Simulation summary

formula & symmetry & case & theory & computed direct band gap [eV] & experiment \\
\hline
SnSiGe2 & P3m1 & (11-20) surface, 4.1 Å film, hydrogen-capped & DFT (PBEsol) & 2.777 & - \\
SnSSe & Cm & - & DFT (LDA) & 0.850 & - \\
Cd2SrSb2 & - & (11-20) film, ~9 Å thick, outermost Sb replaced by As & hybrid DFT (HSE06) & 1.065 & - \\
Ga5InTe6 & Cm, no. 8 & sheet, 2L & r²SCAN+D3(BJ) & 1.630 & - \\
PtSnSe4 & Imma, no. 74 & (110) facet, 5.4 Å thick layer & DFT (r2SCAN) & 0.323 & - \\
tetragonal silicon disulfide & - & (110) facet, 13.3 Å thick layer & MS2 & 2.849 & - \\
AlBiO3 & C2/m, no. 12 & (001) facet, 13.5 Å thick layer & HSE06@PBE & 2.900 & - \\
wurtzite AlAs & P63mc & - & PBEsol+D3(BJ) & 1.714 & AlAs (F-43m): smallest direct gap = 3.1 eV (0 K, at zone centre) \\
Zn3HgCdS5 & R3m, no. 160 & (11-20) facet, 3.9 Å thick layer & rev-vdW-DF2 & 2.173 & - \\
zinc-blende GaP & F-43m & - & hybrid DFT (HSE06) & 2.566 & smallest direct gap = 2.74 eV (gap at the Γ point) \\
hexagonal CsMgCl3 & P63/mmc & - & HSE06@PBE & 6.462 & band gap = 8.5 eV \\
Sc5InN6 & C2/m & - & DFT (PBEsol) & 1.172 & - \\
Al3PAsSb & P3m1 & (11-20) surface, 8.2 Å film & HSE06+D3(BJ) & 1.837 & - \\
chalcopyrite CuGaTe2 & I-42d & (110) surface, 8.6 Å film & hybrid DFT (HSE06) & 1.768 & bulk CuGaTe2 (chalcopyrite, I-42d): band gap = 1.24 eV (direct) \\
2H-aluminum phosphide & - & (10-10) facet, 13.3 Å thick layer & DFT (LDA) & 1.808 & bulk AlP (F-43m): smallest direct gap = 3.62 eV (experimental value from Madelung's handbook) \\
GeAsSe & Pnna, no. 52 & - & HSEsol & 1.989 & - \\
Sc2CSe & R-3m, no. 166 & (11-20) facet, 3.5 Å thick layer & DFT (PBE) & 1.650 & - \\
MgGeO3 (magnesium metagermanate) & C2/m, no. 12 & (100) facet, 12.4 Å thick layer & DFT (PBEsol) & 3.036 & bulk MgGeO3 (Pbca): optical gap = 5.68 eV (polycrystal, 295 K, diffuse reflectance) \\
AgScP2S6 & P-31c, no. 163 & - & DFT (r2SCAN) & 2.158 & - \\
orthorhombic germanium selenide & - & sheet, 2L & HSE06@PBE & 1.572 & GeSe (Pnma): smallest direct gap = 1.52 eV (nanostructure, 4 layers, diffuse reflectance) \\
Sn2SSe & Pmc21 & sheet, 3 layers & LDA+SOC & 0.823 & - \\
pyrite-type CdS2 & Pa-3 & (001) surface, 9.4 Å film & PBE+rVV10L & 1.467 & - \\
ilmenite-type magnesium metastannate & - & - & HSE06@PBE & 4.328 & - \\
ordoñezite (zinc antimonate) & - & - & DFT (PBEsol) & 0.750 & band gap = 3.35 eV (powder, UV-vis diffuse reflectance) \\